Simulation summary

Q: What does PBE+D3(BJ) give for B2 P1 Sb1 (R3m) (-3% uniaxial deformation along [0001])?
A: The calculated lowest direct bandgap is 1.477 eV.

Task: estimate the HSE06@PBE result for cristobalite-type boron phosphate (I-4) (+3% biaxial strain in (100), no Poisson relaxation).
Answer: calculated lowest direct bandgap 9.156 eV

Q: What does r2SCAN give for BN (F-43m) (+2.4% uniaxial strain along [001])?
A: The calculated lowest direct bandgap is 9.300 eV.
When BN (hexagonal (h-BN), P63/mmc) is measured, the smallest direct gap is 6.45 eV (film, doped, 300 K, photocurrent excitation spectroscopy).

Q: What does HSE06 give for ordered Ge0.5Si0.5C (P-4m2)?
A: The calculated lowest direct bandgap is 2.638 eV.

Q: What does GW (G0W0 from PBE) give for aluminum arsenide (-3% uniaxial deformation along [110])?
A: The calculated lowest direct bandgap is 2.592 eV.
Experiment gives unstrained AlAs (zincblende, F-43m) a smallest direct gap of 3.0 eV.

Task: estimate the HSE06@PBE result for KLaS2 (R-3m) (+1.5% biaxial strain in the (0001) plane).
Answer: calculated lowest direct bandgap 3.935 eV

Task: estimate the LDA result for Be1 Cd1 S1 Se1 (P3m1) (-2.25% biaxial strain in (0001), no Poisson relaxation).
Answer: calculated lowest direct bandgap 0.718 eV

Task: estimate the LDA result for antifluorite lithium selenide.
Answer: calculated lowest direct bandgap 3.338 eV

Q: What does HSE06@PBE give for rhombohedral potassium niobate (+1% uniaxial deformation along [0001])?
A: The calculated lowest direct bandgap is 4.867 eV.

Task: estimate the r2SCAN result for vacancy-ordered double perovskite cesium tin(IV) iodide.
Answer: calculated lowest direct bandgap 0.455 eV

Task: estimate the GW (G0W0 from PBE) result for Al1 B2 N2 P1 (I-4m2) (under biaxial strain of +2.4% in the (001) plane).
Answer: calculated lowest direct bandgap 2.295 eV

Q: What does HSE06 give for zinc-blende ZnS (under biaxial strain of -3% in the (001) plane)?
A: The calculated lowest direct bandgap is 3.508 eV.
In experiments on ZnS (sphalerite, F-43m), the band gap is 3.8 eV (p-type).